| formula | space group | case | experiment | functional | volume [Å³ per atom] |
|---|---|---|---|---|---|
| AgClH₂O | Pmma | -1% biaxial strain in the (001) plane | - | PBEsol | 13 |
| C₅H₄N₂O₃S₂ | P-1 | at 0.5 GPa | C5H4N2O3S2 (P-1) at ambient pressure: volume = 11.38 Å³/atom (293 K, diffraction) | r²SCAN+D3(BJ)-ATM | 11 |
| ScInSeTe2 | R-3m | R-3m order with 33% unlike pairs | - | rev-vdW-DF2 | 29 |
| C₆H₄BrNO | P2₁ | - | volume = 11.84 Å³/atom (100 K, diffraction) | r²SCAN+D3(BJ) | 12 |
| β-CCuNS | R3m | - | CCuNS (Pbca): volume = 16.53 Å³/atom (diffraction) | HSE06 | 18 |
| C6H3F3 | C2/c | - | volume = 11.65 Å³/atom (233 K, diffraction) | HSE06+D3(BJ) | 11 |
| ordered W₀.₆Mo₀.₄Ru | P4/mmm | - | - | r²SCAN+D3(BJ) | 14 |
| CuRu₅W₂ | Amm2 | - | - | PBEsol | 14 |
| Ag₅NiRh₄ | P3m1 | - | - | r²SCAN | 15 |
| Co₄FeIn₅ | P4/mmm | +0.8% uniaxial strain along [110] | - | PBEsol | 15 |
| ordered Sc₀.₃₇₅Ga₀.₁₂₅Al₀.₅N | Cm | -2% biaxial strain in the (010) plane | - | PBEsol | 12 |
| orthorhombic CaO₃Zr | - | +0.8% uniaxial strain along [010] | unstrained CaO3Zr (Pnma): volume = 12.87 Å³/atom (diffraction) | rigid-ion Morse (force field) | 13 |